DFT results

crystal; symmetry; system; experiment; method; remark; atomic volume [Å³ per atom]
Ba₂CrNbSO₅; #107; -; -; HSE06; not the ground state; 14.7
YHBr₂; #194; -; -; r²SCAN+D3(BJ); -; 22.1
kotulskite (palladium monotelluride); -; biaxially strained by +1% in the (0001) plane; unstrained PdTe (P63/mmc): volume 21.17 Å³/atom (diffraction); HSE06; -; 21.6
Rb2CrBr4; I4/mmm; -; -; PBEsol; -; 32.4
Hf₃ZrSn₂; #115; biaxially strained by -0.5% in the (001) plane; -; r2SCAN; -; 22.3
GaAlP₂; #115; biaxially strained by -0.5% in the (001) plane; -; GFN1-xTB (tight binding); -; 21.8
SnSi₃; #187; -; -; LDA; -; 22.7
CrWPt2; C2/m; -; -; HSE06; doubtful; 15.0